Calculated properties

compound & space group & system & functional & remark & result & experiment \\
\hline
calcium copper zinc selenide (CaCuZn$_{2}$Se$_{4}$) & I$\bar{4}$2m, #121 & - & DFT (r2SCAN) & - & volume 25 Å³ per atom & - \\
C$_{22}$H$_{19}$NOSe & P1, #1 & at 1 gigapascals & HSE06+D3(BJ) & - & volume 9 Å³ per atom & C22H19NOSe (P1) at ambient pressure: volume 10.32 Å³/atom (100 K, diffraction) \\
potassium yttrium indium chloride (KYIn$_{2}$Cl$_{6}$) & R3, #146 & shear strain of +3% between the [1$\bar{1}$00] and [0001] directions & DD-RSH-CAM & - & theoretical smallest direct gap 5.921 eV & - \\
InPS$_{3}$ & Immm, #71 & - & revPBE0 & - & theoretical smallest direct gap 3.414 eV; median energy of the optical transitions 7.089 eV & - \\
ordered Cd$_{0.6}$Hg$_{0.4}$Se$_{0.6}$Te$_{0.2}$S$_{0.2}$ & Cm, #8 & - & Stillinger-Weber (force field) & - & volume 28 Å³ per atom & - \\
B2 NiGa & - & - & rev-vdW-DF2 & - & density of states within about 0.2 eV of the Fermi level 0.439 states/eV per atom; mean Fermi velocity 6.877 10⁵ m/s & - \\
thallium selenide (Tl$_{2}$Se) & P$\bar{3}$m1, #164 & - & DFT (PBEsol) & - & bulk modulus 22 GPa & - \\
intermetallic Co$_{3}$AgCu$_{4}$ & Pmm2, #25 & - & EAM (force field) & - & lowest optical phonon at the zone centre (negative if imaginary) 52.49 cm⁻¹ & - \\
intermetallic TaMnIrNi & Pmmm, #47 & - & DFT (PBEsol) & - & formation energy -0.4 eV per atom & - \\
In$_{3}$Ga$_{4}$P$_{3}$Sb$_{4}$ & R3m, #160 & uniaxial strain ∥ [0001]: +0.75% & DFT (PBEsol) & - & volume 27 Å³ per atom & - \\
intermetallic Nd$_{3}$FeSn & Pm$\bar{3}$m, #221 & same cell size and shape as Sc$_{3}$FeSn & DFT (PBEsol) & - & mean distance to the nearest neighbour 2.561 Å; mean distance from the Nd site to its 2 nearest neighbours 2.365 Å & - \\
Ru$_{2}$As$_{3}$N & Pm, #6 & - & DFT (r2SCAN) & - & density 8.221 g/cm³; mean distance to the nearest neighbour 2.216 Å; lattice constant a 5.093 Å; lattice constant b 2.935 Å; lattice constant c 5.964 Å; β of the conventional cell 92.60 ° & - \\
intermetallic CoNiAl$_{3}$ & Imm2, #44 & - & DFT (PBEsol) & - & density of states within about 0.2 eV of the Fermi level 0.603 states/eV per atom & - \\
intermetallic PtAgRu$_{6}$ & P2/m, #10 & - & DFT (PBEsol) & - & elastic Debye temperature 464.7 K & - \\
V4InC2As & P-6m2 & - & DFT (PBEsol) & - & bulk modulus 189 GPa & - \\
Cu5Al2 & I4/mmm & at 2.5 GPa & DFT (r2SCAN) & - & lattice constant a 2.968 Å; lattice constant c 19.09 Å; density 7.340 g/cm³; mean distance to the nearest neighbour 2.496 Å & - \\
intermetallic Mo$_{4}$Ir$_{2}$PtAg & Pmm2, #25 & - & SevenNet-0 (machine-learned potential) & without LO-TO splitting & highest zone-center phonon frequency 195 cm⁻¹ & - \\
manganese nickel sulfide (MnNi$_{3}$S$_{4}$) & P$\bar{4}$3m, #215 & - & DFT (r2SCAN) & - & Poisson's ratio (Hill average) 0.295; longitudinal speed of sound in a polycrystal 5.241 km/s; transverse speed of sound in a polycrystal 2.824 km/s; elastic Debye temperature 367.7 K & - \\
intermetallic Ba$_{2}$AgCd$_{4}$Al$_{3}$ & P$\bar{4}$m2, #115 & - & hybrid DFT (HSE06) & - & formation energy -0.2 eV per atom & - \\
CuO$_{2}$F & C222$_{1}$, #20 & - & DFT (r2SCAN) & - & density of states within about 0.2 eV of the Fermi level 0.145 states/eV per atom & - \\
C$_{4}$H$_{5}$N$_{2}$O$_{3}$P & P2$_{1}$/c, #14 & at 2 gigapascals & r2SCAN+D3(BJ) & - & longest distance from N to its first shell of neighbours 1.342 Å; change in volume -11.97 % & - \\
intermetallic Cr$_{2}$Al & I4/mcm, #140 & - & MACE-MPA-0 (machine-learned potential) & - & formation energy 0.3 eV per atom & Cr2Al (C11, I4/mmm): formation enthalpy -32.7 kJ/mol, or -0.113 eV/atom \\
Hf3GeC2 & P63/mmc & - & DFT (PBEsol) & - & formation energy -1.0 eV per atom & - \\
sodium mercury gallium sulfide (NaHg$_{2}$GaS$_{4}$) & I$\bar{4}$2m, #121 & +2.25% equibiaxial strain in (001) & revTPSS & - & hole mass (harmonic mean over directions) 0.333 m_e; energy relative to the unstrained cell 2.476 meV/atom; mean in-plane stress, positive in tension 0.710 GPa & - \\
intermetallic BaPb$_{3}$ & R$\bar{3}$m, #166 & ε = +2.25% along [0001], all other strain components zero & DFT (r2SCAN) & doubtful & energy relative to the unstrained cell 3.006 meV/atom & - \\
niobium tungsten molybdenum selenide (NbWMoSe$_{6}$) & Cm, #8 & -3% equibiaxial strain in (010), other strain components zero & rVV10 & - & density of states within about 0.2 eV of the Fermi level 0.444 states/eV per atom; energy relative to the unstrained cell 16.66 meV/atom; mean in-plane stress, positive in tension -4.486 GPa & - \\
intermetallic YFeCd$_{5}$ & P4/mmm, #123 & +1.6% equibiaxial strain in (110), other strain components zero & hybrid DFT (HSE06) & not the ground state & net magnetic moment 0.0 μB per atom & - \\
sodium scandium titanium oxide (Na$_{2}$ScTiO$_{4}$) & P2/m, #10 & +2.4% equibiaxial strain in (001), other strain components zero & TASK & - & largest spin moment on one atom 0.912 μB & - \\
TaHf6 & I4/mmm & - & DFT (PBEsol) & - & volume 21 Å³ per atom & - \\
BaSrPCl & R3m, #160 & - & DFT (PBEsol) & without LO-TO splitting & highest zone-center phonon frequency 234 cm⁻¹ & - \\
cubic ScPb$_{2}$TaO$_{6}$ & Fm$\bar{3}$m, #225 & at 12 gigapascals & HSE06+BSE & - & refractive index at 589 nm with excitons 2.656 & ScPb2TaO6 (perovskite) at ambient pressure: refractive index 2.471 (single crystal, at 633 nm, prism critical angle) \\
TaAl2C2 & P63/mmc & - & DFT (LDA) & - & density of states within about 0.2 eV of the Fermi level 0.247 states/eV per atom & - \\